Simulation summary

Calculations on Pt$_{3}$Co (Pm$\bar{3}$m) ((001) plane strained biaxially by -3%) with DFT (PBEsol) yield a lowest optical phonon at the zone centre (negative if imaginary) of 108.8 cm⁻¹.
Calculations on Cu$_{3}$AgRh$_{2}$ (P4/mmm) with hybrid DFT (HSE06) yield a density of states within about 0.2 eV of the Fermi level of 0.443 states/eV per atom, a spin polarisation near the Fermi level of -47.41 % and a largest spin moment on one atom of 1.190 μB.
Calculations on TaNbMo2P4 (Pmm2) with hybrid DFT (HSE06) (remark: without LO-TO splitting) yield a top optical phonon of 444 cm-1.
Calculations on hexagonal BaBr$_{2}$ (P$\bar{6}$2m) with DFT (r2SCAN) yield a volume of 34.3 Å³/atom. Measurements on BaBr2 (Pnma) find a volume of 33.90 Å³/atom (diffraction).
Calculations on Al$_{2}$NiPtTi$_{2}$ (P$\bar{6}$m2) with DFT (r2SCAN) yield an energy of formation of -0.73 eV/atom.
With PBEsol on HSE06 bands with spin–orbit coupling, we obtain for zinc blende BeS (F$\bar{4}$3m) ((001) plane strained biaxially by -3%) an electron mobility at 300 K (mean over directions) of 699.1 cm²/(V s), an electron mobility at 300 K (in the strained plane, on average) of 606.3 cm²/(V s), an electron mobility at 300 K (normal to the strained plane) of 884.8 cm²/(V s), a hole mobility at 300 K (mean over directions) of 257.9 cm²/(V s), a hole mobility at 300 K (in the strained plane, on average) of 250.4 cm²/(V s) and a hole mobility at 300 K (normal to the strained plane) of 272.8 cm²/(V s).
Calculations on Ni$_{5}$Ge (Cmmm) with SevenNet-l3i5 (machine-learned potential) yield a shear modulus (Hill average) of 66.57 GPa, a Young's modulus (Hill average) of 179.3 GPa, a Poisson's ratio (Hill average) of 0.347, a longitudinal speed of sound in a polycrystal of 5.595 km/s, a transverse speed of sound in a polycrystal of 2.709 km/s and an elastic Debye temperature of 405.5 K.
Calculations on AuCo$_{2}$Hf (P4/mmm) with PET-OMat-S (machine-learned potential) yield a bulk modulus of 170 GPa.